First-principles data

GFN1-xTB (tight binding) run on CSi7 in R3, No. 146, -0.5% axial strain in the [11-20] direction finished: density of electronic states g(E) within roughly 0.2 eV on either side of the Fermi level = 0.145 states/eV per atom, energy difference ΔE with respect to the unstrained lattice = 0.178 meV/atom, axial stress under uniaxial loading (tensile positive) = -0.579 GPa
PBE+D3(BJ) run on W2Mo2S7Se in Pm, No. 6, -1% axial strain in the [010] direction finished: length of lattice vector a = 5.495 Å, unit cell dimension b = 3.136 Å, unit-cell parameter c = 12.22 Å, ρ = 6.805 g/cc, mean nearest-neighbor separation = 2.409 Å, minimum distance from W to its nearest neighbors = 2.396 Å
HSE06@PBE run on SnGeSi2O8 in Immm, No. 71, at 9 GPa finished: theoretical Eg^dir = 4.879 eV
DFT (PBEsol) run on Co2Ni3Si10 in I4/mmm finished: elastic stiffness constant C33 = 242.6 GPa, elastic stiffness constant C44 = 107.0 GPa
PET-OMat-S (machine-learned potential) run on Ag3Cu3Pb2 in Pmm2, No. 25 finished: bulk modulus = 57 GPa
r2SCAN meta-GGA run on LaYIn2O6 in P4/mmm, No. 123, at 1.5 GPa finished: cell volume per atom = 13.8 Å³/atom
PET-MAD-S 1.6 (machine-learned potential) run on cubic perovskite SrTiO3, at 4 GPa (remark: without LO-TO splitting) finished: highest phonon wavenumber at q = 0 (without LO–TO splitting) = 544 1/cm [measured: SrTiO3 (cubic perovskite, Pm-3m) at ambient pressure: highest zone-centre phonon = 546 cm⁻¹ (earlier experimental reports)]
WC run on ZrHf2TaSi8 in C222, No. 21, at the lattice parameters of ZrTi2TaSi8 finished: density of electronic states g(E) within roughly 0.4 eV on either side of the Fermi level = 0.237 states/eV per atom
DFT (PBE) run on V2TaTiC4 in P2/c, No. 13 finished: cell volume per atom = 9.9 Å³/atom
MACE-MPA-0+D3(BJ) (machine-learned potential) run on Sr2ZrPbO6 in P4/mmm, No. 123 finished: bulk modulus = 137 GPa
MACE-MPA-0 (machine-learned potential) run on HfZrGe2O8 in I-4m2, No. 119 finished: G_Hill = 76.73 GPa, modulus of elasticity (Hill average) = 203.4 GPa, elastic stiffness constant C11 = 329.7 GPa, elastic stiffness constant C12 = 75.81 GPa, elastic stiffness constant C13 = 137.7 GPa, elastic stiffness constant C33 = 415.1 GPa
DFT (PBEsol) run on SbInS2Te in Imm2 (remark: doubtful: the gap is so narrow that the bands may be inverted) finished: harmonic mean of the directional hole effective masses = 0.667 mₑ
DFT (PBE) run on TaNbRu5Pt in Pmm2, No. 25, (001)-plane biaxial strain: -1% finished: cell volume per atom = 14.7 Å³/atom
DFT (PBE) run on NaCl-type LaTe finished: bulk modulus = 57 GPa [measured: bulk modulus = 60.6 GPa]
PBE+D3(BJ) run on ordered GaTe0.5Se0.5 in P-6m2, No. 187, (0001)-plane biaxial strain: -3% finished: length of lattice vector a = 3.817 Å, unit-cell parameter c = 16.55 Å, ρ = 5.503 g/cc, mean nearest-neighbor separation = 2.498 Å, minimum distance from Se to its nearest neighbors = 2.494 Å, maximum first-shell bond length around selenium = 2.494 Å
DFT (PBEsol) run on InB2N3 in P3m1, No. 156, -2.4% axial strain in the [0001] direction (remark: doubtful: the gap is so narrow that the bands may be inverted) finished: me* = 0.38 mₑ
DFT (PBEsol) run on InGa2N2Bi in P3m1, No. 156 finished: cell volume per atom = 18.2 Å³/atom
DFT (PBEsol) run on α-Ca, -3% axial strain in the [001] direction finished: density of electronic states g(E) within roughly 0.2 eV on either side of the Fermi level = 1.306 states/eV per atom
DFT (PBE) run on Fe4O3F5 in Amm2, No. 38 finished: length of lattice vector a = 6.050 Å, unit cell dimension b = 7.090 Å, unit-cell parameter c = 6.386 Å, ρ = 4.441 g/cc, mean nearest-neighbor separation = 1.954 Å, minimum distance from F to its nearest neighbors = 2.023 Å
DFT (PBEsol) run on PtCuAl2 in P4/mmm, No. 123 finished: density of electronic states g(E) within roughly 0.2 eV on either side of the Fermi level = 0.249 states/eV per atom, mean magnitude of the group velocity on the Fermi surface = 10.47 10⁵ m/s, G_Hill = 49.64 GPa, modulus of elasticity (Hill average) = 135.5 GPa, elastic stiffness constant C11 = 257.6 GPa, elastic stiffness constant C12 = 86.21 GPa
DFT-LDA run on ZrCu in Pm-3m, No. 221, (001)-plane biaxial strain: +1.5% finished: cell volume per atom = 16.4 Å³/atom
HSEsol run on TiSSe, freestanding sheet (remark: doubtful) finished: CBM depth below vacuum = 5.54 eV
MACE-MPA-0 (machine-learned potential) run on Fe2PtCo9 in P4/mmm, No. 123 finished: G_Hill = 77.80 GPa, modulus of elasticity (Hill average) = 203.4 GPa, elastic stiffness constant C11 = 239.3 GPa, elastic stiffness constant C12 = 135.4 GPa, elastic stiffness constant C13 = 153.8 GPa, elastic stiffness constant C33 = 219.6 GPa
DFT (PBE) run on ordered Si0.5Ge0.5 in P3m1, No. 156 finished: elastic stiffness constant C13 = 26.37 GPa, elastic stiffness constant C33 = 174.8 GPa, elastic stiffness constant C44 = 42.73 GPa
AM05 run on HfWN2 in C2/m finished: heat of formation = -0.93 eV/atom
DFT (PBE) run on HfO2 in P4_2/nmc, No. 137 finished: theoretical band-gap energy = 4.75 eV [measured: HfO2 (phase not stated): band gap = 6.07 eV]
DFT-LDA run on AgInCl4 in C2/m, No. 12 finished: G_Hill = 10.66 GPa, modulus of elasticity (Hill average) = 27.89 GPa, νH = 0.308
PET-OMat-S (machine-learned potential) run on MoCo8Ni in P3m1, No. 156 (remark: without LO-TO splitting) finished: highest phonon wavenumber at q = 0 (without LO–TO splitting) = 280 1/cm
DFT (PBEsol) run on Mg6GaSn in P4/mmm finished: density of electronic states g(E) within roughly 0.2 eV on either side of the Fermi level = 0.423 states/eV per atom
DFT (PBEsol) run on ordered GaP0.5As0.5 in P3m1, No. 156 finished: elastic stiffness constant C33 = 171.2 GPa, elastic stiffness constant C44 = 38.20 GPa, νH = 0.244, hardness (Vickers, empirical estimate) = 7.146 GPa, longitudinal acoustic velocity (polycrystalline average) = 5.413 km/s, polycrystalline transverse sound velocity = 3.148 km/s
DFT (PBEsol) run on MgAg2SiS4 in Aem2, No. 39 finished: ΔE relative to the I-4 configuration = 11.29 meV/atom
DFT (PBEsol) run on ordered Ga0.5Al0.5N in Pmn2_1, No. 31, (100)-plane biaxial strain: -3% finished: cell volume per atom = 10.5 Å³/atom